According to PET-OMat-S (machine-learned potential), Cd5ZnS2Te4 [Cm, #8] (biaxially strained by +3% in the (001) plane) has a volume of 32.7 Å³ per atom. At the DFT (r2SCAN) level, VFe5S8 [Pm] (at 10 GPa) shows a volume of 13.9 Å³ per atom. According to DFT (LDA), SrNiCuAu [Pm, #6] (biaxially strained by +0.5% in the (100) plane) has a volume of 19.7 Å³ per atom. At the DFT-PBEsol level, CoGeF4 [Pmn21, #31] shows a volume of 13.8 Å³ per atom. According to SevenNet-0 (machine-learned potential), TiTa5NiPt [Pmm2, #25] has a volume of 16.9 Å³ per atom. According to optB88-vdW, rock-salt gallium monotelluride [Fm-3m, #225] (at 4 gigapascals) has a volume of 24.3 Å³ per atom. Measurements on GaTe (C2/m) at ambient pressure find a volume of 29.94 Å³/atom (diffraction). At the DFT-PBEsol level, In3GaPAs3 [R3m, #160] (at 4 gigapascals) shows a volume of 24.7 Å³ per atom. According to MACE-MPA-0 (machine-learned potential), Pb2Hg2SSe3 [R3m, #160] has a volume of 34.3 Å³ per atom. At the GFN1-xTB (tight binding) level, Mo2SSe3 [Pmm2, #25] (remark: doubtful: it relaxed to a cell whose proportions differ from the given one's by over 8%) shows a volume of 19.6 Å³ per atom. At the PET-OMat-S (machine-learned potential) level, Sc5SnS4 [I4/m, #87] shows a volume of 19.4 Å³ per atom. According to hybrid DFT (HSE06), cobalt diselenide [C2/m, #12] (at 6 gigapascals) has a volume of 16.0 Å³ per atom. As measured, CoSe2 (Pa-3) at ambient pressure has a volume of 16.76 Å³/atom (diffraction). According to DFT (r2SCAN), Y2Ni2In [Immm] has a volume of 20.0 Å³ per atom.